N12 gives PbSnO$_3$ [#63] a volume of 14 Å³ per atom. In experiments on PbSnO3 (Fd-3m), the volume is 15.39 Å³/atom (diffraction).
PBEsol predicts that CaZn$_2$P$_2$ [#164] (+3% (0001) biaxial strain) has a volume of 19 Å³ per atom. As measured, unstrained CaZn2P2 (P-3m1) has a volume of 19.31 Å³/atom (diffraction).
PBEsol gives SrCu$_2$Te$_2$ [#69] a volume of 23 Å³ per atom.
r2SCAN+rVV10 predicts that Co$_2$Al$_2$Si [#164] ([0001] axis strained uniaxially by +2%) has a volume of 13 Å³ per atom.
HSE06 predicts that Ni2Au [Fd-3m] has a volume of 13 Å³ per atom.
PBEsol predicts that Cu$_2$SiS$_3$ [#44] has a volume of 17 Å³ per atom.
PET-MAD-S 1.6+D3(BJ) (machine-learned potential) predicts that antifluorite Na$_2$Se has a volume of 25 Å³ per atom. Experiment gives Na2Se (Fm-3m) a volume of 26.31 Å³/atom (diffraction).
PBEsol predicts that TaNbSiC3 [P3m1] has a volume of 13 Å³ per atom.
r2SCAN predicts that Nb2WPt [Immm] has a volume of 17 Å³ per atom.
SCAN gives Ag$_2$Au [#139] (+3% (001) biaxial strain) a volume of 17 Å³ per atom.
PBEsol gives Li$_2$AgF$_3$ [#71] a volume of 11 Å³ per atom.
BEEF-vdW gives NbTa5 [Cmmm] a volume of 18 Å³ per atom.
PET-OMAD-S (machine-learned potential) predicts that CrB-type NbB has a volume of 11 Å³ per atom. As measured, it has a volume of 11.39 Å³/atom (diffraction).
PET-OMat-S+D3(BJ) (machine-learned potential) gives Ga2B2AsPSb2 [C2] a volume of 19 Å³ per atom.
rev-vdW-DF2 predicts that KHfO$_3$ [#12] has a volume of 14 Å³ per atom.
PBEsol gives NbRh$_2$Al$_3$ [#123] a volume of 14 Å³ per atom.